At the EAM (force field) level, fluorite-type PtAl2 (Fm-3m) shows a c11 of 132.5 GPa, a c12 of 112.2 GPa and a c44 of -21.98 GPa.
According to SevenNet-l3i5 (machine-learned potential), NiPd (P-3m1) has a c11 of 253.0 GPa, a c12 of 131.9 GPa, a c13 of 53.86 GPa, a c33 of 150.4 GPa and a c44 of -64.36 GPa.
According to CHGNet 0.3.0 (machine-learned potential), Sn2Au (#225) (on the lattice of IrSn2) has a c11 of 151.5 GPa, a c12 of 141.4 GPa and a c44 of -9.74 GPa.
At the MACE-MPA-0 (machine-learned potential) level, AlAuCdSe4 (#160) shows a c11 of 58.62 GPa, a c12 of 30.72 GPa, a c13 of 14.91 GPa, a c33 of 37.19 GPa and a c44 of 1.80 GPa.
At the LDA level, Cd2AsBr (R3m) (remark: doubtful: the cell is unstable against strain in DFT) shows a c11 of 59.33 GPa, a c12 of 64.22 GPa, a c13 of 15.46 GPa, a c33 of 38.14 GPa and a c44 of 4.68 GPa.
At the PET-OMat-S (machine-learned potential) level, Mn2SrBaO6 (#187) (remark: not the ground state) shows a c11 of 143.5 GPa, a c12 of 58.88 GPa, a c13 of 25.48 GPa, a c33 of 250.5 GPa and a c44 of -11.62 GPa.
According to MACE-MPA-0 (machine-learned potential), lithium metathioborate (#160) (remark: doubtful: the cell is unstable against strain in DFT) has a c11 of 64.40 GPa, a c12 of 63.46 GPa, a c13 of 36.19 GPa, a c33 of 133.1 GPa and a c44 of 15.88 GPa.
At the PET-OMat-S (machine-learned potential) level, SnCoNi2 (#225) shows a c11 of 123.1 GPa, a c12 of 162.5 GPa and a c44 of 76.44 GPa.
According to PET-OMat-S (machine-learned potential), ZnPbTe2 (#115) (remark: doubtful: the cell is unstable against strain in DFT) has a c11 of 39.50 GPa, a c12 of 18.09 GPa, a c13 of 28.51 GPa, a c33 of 53.86 GPa and a c44 of -11.29 GPa.
According to SevenNet-0 (machine-learned potential), GaInNSb (#156) (remark: doubtful: it relaxed to a cell whose proportions differ from the given one's by over 8%) has a c11 of 44.22 GPa, a c12 of 33.33 GPa, a c13 of 45.26 GPa, a c33 of 80.80 GPa and a c44 of -7.73 GPa.
At the PBE level, AlGaNSb (#156) (remark: doubtful: the cell is unstable against strain in DFT) shows a c11 of 133.2 GPa, a c12 of 76.13 GPa, a c13 of 11.16 GPa, a c33 of 51.37 GPa and a c44 of -29.70 GPa.
According to SevenNet-l3i5 (machine-learned potential), Sr2MnCoO6 (P4/mmm) has a c11 of 218.4 GPa, a c12 of 74.62 GPa, a c13 of 94.50 GPa, a c33 of 194.5 GPa and a c44 of 71.66 GPa.
According to MACE-MPA-0 (machine-learned potential), La3SrAs3S (#187) (remark: doubtful: the cell is unstable against strain in DFT) has a c11 of 68.30 GPa, a c12 of 75.24 GPa, a c13 of 19.41 GPa, a c33 of 98.31 GPa and a c44 of 20.32 GPa.
According to PBEsol, ScGa3Al2As6 (P3m1) (remark: doubtful: the cell is unstable against strain in DFT) has a c11 of 113.4 GPa, a c12 of 44.70 GPa, a c13 of 37.86 GPa, a c33 of 137.7 GPa and a c44 of -11.95 GPa.
As measured, Nb (Im-3m) has a C11 of 246.5 GPa (bcc, single crystal, 300 K, adiabatic), a C12 of 134 GPa (single crystal, 300 K) and a C44 of 28.7 GPa (bcc, single crystal, adiabatic). According to SevenNet-0 (machine-learned potential), niobium has a c11 of 211.6 GPa, a c12 of 156.7 GPa and a c44 of -1.19 GPa.
According to PET-MAD-S 1.6 (machine-learned potential), ZnPbSSe (#160) (remark: doubtful: the cell is unstable against strain in DFT) has a c11 of 64.12 GPa, a c12 of 31.21 GPa, a c13 of 25.54 GPa, a c33 of 66.74 GPa and a c44 of -11.49 GPa.
According to PET-OMAD-S (machine-learned potential), ScBN2 (P3m1) has a c11 of -787.8 GPa, a c12 of 1089 GPa, a c13 of 147.6 GPa, a c33 of 366.6 GPa and a c44 of -349.0 GPa.
At the PET-MAD-S 1.6 (machine-learned potential) level, BiInZn6 (#166) shows a c11 of 105.2 GPa, a c12 of 52.84 GPa, a c13 of 35.01 GPa, a c33 of 54.22 GPa and a c44 of -9.64 GPa.
At the PET-OMat-S (machine-learned potential) level, Mg2CuGe (F-43m) shows a c11 of 39.60 GPa, a c12 of 68.82 GPa and a c44 of -22.45 GPa.
At the SevenNet-0 (machine-learned potential) level, NiCoK2O4 (#164) shows a c11 of 59.17 GPa, a c12 of 160.1 GPa, a c13 of 49.21 GPa, a c33 of 194.5 GPa and a c44 of 23.06 GPa.
According to PET-MAD-S 1.6 (machine-learned potential), LaCuPCl (R3m) has a c11 of 50.23 GPa, a c12 of 25.29 GPa, a c13 of 28.42 GPa, a c33 of 76.40 GPa and a c44 of -6.40 GPa.
At the PBEsol level, HgSn2 (Fm-3m) shows a c11 of 62.11 GPa, a c12 of 48.95 GPa and a c44 of -7.15 GPa.
At the MACE-MPA-0 (machine-learned potential) level, AlAuCdS4 (#160) (remark: doubtful: it relaxed to a cell whose proportions differ from the given one's by over 8%) shows a c11 of 97.94 GPa, a c12 of 66.95 GPa, a c13 of 52.61 GPa, a c33 of 74.14 GPa and a c44 of 8.01 GPa.
According to MACE-MPA-0 (machine-learned potential), AgInOTe (#156) (remark: doubtful: it relaxed to a cell whose proportions differ from the given one's by over 8%) has a c11 of 44.01 GPa, a c12 of 41.43 GPa, a c13 of 44.16 GPa, a c33 of 98.87 GPa and a c44 of 2.75 GPa.